Simulation summary

cubic MnZrF₆ (Fm-3m), under biaxial strain of +1% in the (001) plane, other dimensions fixed / DFT-HSE06 / mean distance to the nearest neighbour 2.027 Å / shortest distance from F to its first shell of neighbours 2.013 Å / longest distance from F to its first shell of neighbours 2.152 Å
tetragonal BaO₂ (I4/mmm) / GAM / theoretical smallest direct gap 2.356 eV
KRb₂InCl₆ (potassium rubidium indium chloride) (R-3) / DFT-r2SCAN / theoretical smallest direct gap 4.458 eV
SiSn (Pmma), pressurized to 8 GPa / DFT-r2SCAN / longest distance from Si to its first shell of neighbours 2.514 Å / change in volume -9.649 %
ZrPt5Sb (P4/mmm) / DFT-HSE06 / volume 17.5 Å³ per atom
intermetallic Mo₂PtAg (Pmm2) / SevenNet-0 (machine-learned potential) / lowest optical phonon at the zone centre (negative if imaginary) 55.97 cm⁻¹
intermetallic HfRuIrAl (F-43m) / DFT-PBEsol / bulk modulus 234 GPa
Ge₄MgSSe₄ (R3m) / SOGGA11 / formation energy -0.39 eV per atom
CdSn₄Se₅ (cadmium tin selenide) (I4/m) / vdW-DF / hole mass (harmonic mean over directions) 0.282 m_e
AuSn₂Sb (gold tin antimonide) (R3m) / DFT-r2SCAN / density of states within about 0.2 eV of the Fermi level 0.477 states/eV per atom / mean Fermi velocity 8.787 10⁵ m/s / Drude plasma energy (mean over directions) 6.956 eV / Drude plasma energy (in the basal plane) 5.849 eV / Drude plasma energy (along c) 8.761 eV / resistivity times mean free path, ρλ (mean over directions) 10.98 10⁻¹⁶ Ω m²
intermetallic Ru₂PtNi (Pmmm) / PET-OMAD-S (machine-learned potential) / volume 13.1 Å³ per atom
Br (Fmmm), pressurized to 2 GPa / SevenNet-0+D3(BJ) (machine-learned potential) (remark: doubtful: it relaxed to a cell whose proportions differ from the given one's by over 8%) / volume 28.3 Å³ per atom [measured: Br (Cmce) at ambient pressure: volume 33.99 Å³/atom (250 K, diffraction)]
hafnon (HfSiO₄), pressurized to 20 GPa / PET-OMAD-S (machine-learned potential) / volume 9.9 Å³ per atom [measured: HfSiO4 (I41/amd) at ambient pressure: volume 10.73 Å³/atom (diffraction)]
Ag₂ZnPbS₄ (silver zinc lead sulfide) (I-4), under biaxial strain of -1.5% in the (001) plane, other dimensions fixed / PET-OMat-S (machine-learned potential) / lowest optical phonon at the zone centre (negative if imaginary) 28.18 cm⁻¹
BP (P-6m2) / r²SCAN+rVV10 / volume 16.4 Å³ per atom [measured: BP (F-43m): volume 11.68 Å³/atom (diffraction)]
MgSe (R3m) / optB88-vdW / theoretical smallest direct gap 2.608 eV [measured: MgSe (zincblende, F-43m): band gap 4.0 eV]
NiAs-type BaO (P6₃/mmc), (11-20) in-plane biaxial strain of -2% / DFT-r2SCAN (remark: without LO-TO splitting) / highest zone-center phonon frequency 444 cm⁻¹ [measured: unstrained BaO (Fm-3m): highest zone-centre phonon 146 cm⁻¹ (infrared TO mode)]
ZnSnSb2 (I-42d), -0.75% biaxial strain in the (110) plane / DFT-PBEsol / energy relative to the unstrained cell 0.968 meV/atom / mean in-plane stress, positive in tension -0.696 GPa
KAgTiF₆ (potassium silver titanium fluoride) (P312), at the lattice parameters of KAgZrF₆ / DFT-r2SCAN (remark: without LO-TO splitting) / highest zone-center phonon frequency 579 cm⁻¹
AlScIn₂N₄ (aluminum scandium indium nitride) (Cmmm) / PET-OMat-S (machine-learned potential) / formation energy -0.53 eV per atom
intermetallic PtCd₂In (P4/mmm) / DFT-r2SCAN / volume 19.0 Å³ per atom
ZrCo₂P₂ (zirconium cobalt phosphide) (P-3m1) / DFT-r2SCAN / lattice constant a 3.645 Å / lattice constant c 6.044 Å / density 6.471 g/cm³ / mean distance to the nearest neighbour 2.274 Å
Ga₃AlPN₃ (Pm), uniaxially strained by +1.6% along [100] / SG4 / lowest optical phonon at the zone centre (negative if imaginary) 91.13 cm⁻¹
L12 Pt₃Sn / rMS-RPBEl / volume 16.1 Å³ per atom [measured: volume 16.00 Å³/atom (diffraction)]